DFT results

We ran DFT (PBEsol) on the neutral V$_{\mathrm{As}}$ defect in ordered In$_{0.75}$Al$_{0.25}$P$_{0.75}$As$_{0.25}$ [Pmm2] (32-atom cell) (remark: doubtful: the moment doesn't fit the electron count, so bands are partly filled on this k-mesh) and found that its calculated width of the largest electronic gap close to E$_{F}$ is 0.218 eV and its calculated ε(lowest unoccupied) − ε(highest occupied) is 0.000 eV.
We ran SOGGA on Ge substituting for B (site 2 of 2) in CuB4O7 [Cmcm] (1 in 16) and found that its calculated width of the largest electronic gap close to E$_{F}$ is 3.111 eV and its calculated ε(lowest unoccupied) − ε(highest occupied) is 0.000 eV.
When ordered AlP$_{0.5}$As$_{0.25}$Sb$_{0.25}$ [Amm2] is calculated with optB88-vdW, the calculated width of the largest electronic gap close to E$_{F}$ is 0.592 eV and the calculated ε(lowest unoccupied) − ε(highest occupied) is 0.592 eV.
We ran B1WC on ordered In$_{0.625}$Ga$_{0.375}$Te$_{0.25}$Se$_{0.75}$ [P1] and found that its calculated width of the largest electronic gap close to E$_{F}$ is 1.227 eV and its calculated ε(lowest unoccupied) − ε(highest occupied) is 1.227 eV.
We ran B3LYP on the neutral V$_{\mathrm{N}}$ defect (site 1 of 6) in ScAl$_{2}$N$_{3}$ [Cm] (36-atom cell) (remark: doubtful) and found that its calculated width of the largest electronic gap close to E$_{F}$ is 1.688 eV.
We ran HSE06 hybrid DFT on a neutral Se-on-Br antisite in a sheet of PtSe2Br2 (20-atom cell) and found that its calculated width of the largest electronic gap close to E$_{F}$ is 0.867 eV, its calculated ε(lowest unoccupied) − ε(highest occupied) is 0.867 eV, its net μ$_{spin}$ per cell is 1 μB and its highest spin magnetic moment among all atomic sites is 0.557 μB.
When the neutral Hf$_{\mathrm{Ti}}$ defect (site 1 of 2) in HfTi$_{2}$GeO$_{8}$ [Pm] (24-atom cell) is calculated with HSE06 hybrid DFT, the calculated width of the largest electronic gap close to E$_{F}$ is 4.880 eV and the calculated ε(lowest unoccupied) − ε(highest occupied) is 4.880 eV.
When Rb$_{2}$PoBr$_{6}$ [I4/m] is calculated with r2SCAN meta-GGA, the calculated width of the largest electronic gap close to E$_{F}$ is 2.952 eV and the calculated ε(lowest unoccupied) − ε(highest occupied) is 2.952 eV.
When the Nb$_{\mathrm{Ge}}$ defect in ilmenite-type zinc metagermanate [R$\bar{3}$] (12.5% Nb) is calculated with r2SCAN meta-GGA, the calculated width of the largest electronic gap close to E$_{F}$ is 3.194 eV and the calculated ε(lowest unoccupied) − ε(highest occupied) is 0.000 eV.
We ran mBEEF on the Lu$_{\mathrm{Y}}$ defect in YTeBr [Pmmn] (1 in 8) and found that its calculated width of the largest electronic gap close to E$_{F}$ is 1.785 eV and its calculated ε(lowest unoccupied) − ε(highest occupied) is 1.785 eV.
When Hg substituting for Al (site 3 of 3) in Sc2InAl3N6 [Pmm2] (1 in 12) is calculated with r²SCAN+rVV10 (remark: doubtful), the calculated width of the largest electronic gap close to E$_{F}$ is 0.492 eV.
When ordered W$_{0.5}$Mo$_{0.5}$SeTe [P$\bar{3}$m1] is calculated with RS-DDH, the calculated width of the largest electronic gap close to E$_{F}$ is 0.994 eV and the calculated ε(lowest unoccupied) − ε(highest occupied) is 0.994 eV.
When the Bi$_{\mathrm{Pb}}$ defect in FrPbF$_{3}$ [R3c] (1 in 6) is calculated with TASK, the calculated width of the largest electronic gap close to E$_{F}$ is 2.351 eV and the calculated ε(lowest unoccupied) − ε(highest occupied) is 2.102 eV.
When Ba2NH [R3m] is calculated with HSE06 hybrid DFT, the calculated width of the largest electronic gap close to E$_{F}$ is 2.348 eV and the calculated ε(lowest unoccupied) − ε(highest occupied) is 2.348 eV.
When Bi$_{3}$AsS$_{6}$ [Cmc2$_{1}$] is calculated with HSE06 hybrid DFT, the calculated width of the largest electronic gap close to E$_{F}$ is 2.021 eV and the calculated ε(lowest unoccupied) − ε(highest occupied) is 2.021 eV.
When Ag$_{2}$Te$_{3}$Mo$_{3}$O$_{16}$ [C2] is calculated with r²SCANh, the calculated width of the largest electronic gap close to E$_{F}$ is 2.979 eV and the calculated ε(lowest unoccupied) − ε(highest occupied) is 2.979 eV. Measurements on it find a band gap of 2.85 eV.
When tetragonal perovskite barium titanate is calculated with HSE06 hybrid DFT, the calculated width of the largest electronic gap close to E$_{F}$ is 3.350 eV and the calculated ε(lowest unoccupied) − ε(highest occupied) is 3.350 eV. As measured, it has a band gap of 3.3 eV (n-type).
When P substituting for O (next to 2 Sn) in Ruddlesden-Popper Ba2SnO4 [I4/mmm] (1 in 20) is calculated with HSE06 hybrid DFT, the calculated width of the largest electronic gap close to E$_{F}$ is 1.504 eV, the calculated ε(lowest unoccupied) − ε(highest occupied) is 1.378 eV, the net μ$_{spin}$ per cell is 1 μB and the highest spin magnetic moment among all atomic sites is 0.472 μB.
We ran HSE06 hybrid DFT on the Cd$_{\mathrm{In}}$ defect in chalcopyrite copper indium telluride (1 in 8) and found that its calculated width of the largest electronic gap close to E$_{F}$ is 0.967 eV and its calculated ε(lowest unoccupied) − ε(highest occupied) is 0.000 eV. In the lab, undoped CuInTe2 (I-42d) shows a band gap of 1.06 eV.
When a neutral Te-on-Zn antisite (next to 2 Se and 2 Te) in Zn4SSeTe2 [Pmm2] (32-atom cell) is calculated with HSE06 hybrid DFT, the calculated width of the largest electronic gap close to E$_{F}$ is 0.673 eV, the calculated ε(lowest unoccupied) − ε(highest occupied) is 0.673 eV, the net μ$_{spin}$ per cell is 2 μB and the highest spin magnetic moment among all atomic sites is 0.643 μB.
We ran r²SCANh on ordered NaAlS$_{0.5}$Se$_{1.5}$ [C2] and found that its calculated width of the largest electronic gap close to E$_{F}$ is 4.117 eV and its calculated ε(lowest unoccupied) − ε(highest occupied) is 4.117 eV.
When the Ge$_{\mathrm{N}}$ defect in Ba$_{3}$ZnN$_{2}$O [P4/mmm] (1 in 8) is calculated with HSE06 hybrid DFT, the calculated width of the largest electronic gap close to E$_{F}$ is 0.864 eV, the calculated ε(lowest unoccupied) − ε(highest occupied) is 0.000 eV, the net μ$_{spin}$ per cell is 1 μB and the highest spin magnetic moment among all atomic sites is 0.183 μB.
We ran HSE06 hybrid DFT on the neutral V$_{\mathrm{B}}$ defect (site 3 of 7) in B$_{7}$P$_{4}$AsSb$_{2}$ [Cm] (42-atom cell) and found that its calculated width of the largest electronic gap close to E$_{F}$ is 0.440 eV and its calculated ε(lowest unoccupied) − ε(highest occupied) is 0.000 eV.
When the neutral Lu$_{\mathrm{Sr}}$ defect in strontium lutetium oxide (SrLu$_{2}$O$_{4}$) [Cmcm] (28-atom cell) is calculated with HSE06 hybrid DFT, the calculated width of the largest electronic gap close to E$_{F}$ is 4.340 eV and the calculated ε(lowest unoccupied) − ε(highest occupied) is 0.000 eV.
When the Cs$_{\mathrm{Rb}}$ defect in elpasolite Rb$_{2}$NaCrF$_{6}$ (1 in 6) is calculated with DFT (PBEsol), the calculated width of the largest electronic gap close to E$_{F}$ is 2.182 eV and the calculated ε(lowest unoccupied) − ε(highest occupied) is 2.182 eV.
We ran r²SCANh on MnB$_{2}$TiO$_{6}$ [R$\bar{3}$] and found that its calculated width of the largest electronic gap close to E$_{F}$ is 2.866 eV, its calculated ε(lowest unoccupied) − ε(highest occupied) is 2.866 eV and its highest spin magnetic moment among all atomic sites is 4.494 μB.
When the Br$_{\mathrm{O}}$ defect in ilmenite-type magnesium titanate (1 in 24) is calculated with DFT-LDA, the calculated width of the largest electronic gap close to E$_{F}$ is 2.736 eV and the calculated ε(lowest unoccupied) − ε(highest occupied) is 0.433 eV. Experiment gives undoped MgTiO3 (geikielite, R-3) a band gap of 3.7 eV.
We ran r2SCAN meta-GGA on Rb$_{2}$CdPb [Cmcm] and found that its calculated width of the largest electronic gap close to E$_{F}$ is 0.275 eV and its calculated ε(lowest unoccupied) − ε(highest occupied) is 0.275 eV.
When the Cl$_{\mathrm{Br}}$ defect in RbKPdBr$_{4}$ [Pmmm] (1 in 16) is calculated with PBE0, the calculated width of the largest electronic gap close to E$_{F}$ is 3.485 eV and the calculated ε(lowest unoccupied) − ε(highest occupied) is 3.485 eV.
We ran HISS on the Ag$_{\mathrm{Na}}$ defect in NaH$_{3}$PNO$_{3}$ [P6$_{3}$] (1 in 6) (remark: doubtful: the cell isn't fully relaxed) and found that its calculated width of the largest electronic gap close to E$_{F}$ is 6.776 eV and its calculated ε(lowest unoccupied) − ε(highest occupied) is 6.776 eV.
When a neutral P interstitial in InGa5P6 [R3] (24-atom cell) is calculated with HSE06 hybrid DFT, the calculated width of the largest electronic gap close to E$_{F}$ is 0.647 eV and the calculated ε(lowest unoccupied) − ε(highest occupied) is 0.000 eV.
When the Cs$_{\mathrm{Ba}}$ defect (12-fold site) in Ba$_{3}$SrNb$_{2}$O$_{9}$ [P$\bar{3}$m1] (1 in 9) is calculated with BEEF-vdW, the calculated width of the largest electronic gap close to E$_{F}$ is 2.901 eV and the calculated ε(lowest unoccupied) − ε(highest occupied) is 0.000 eV.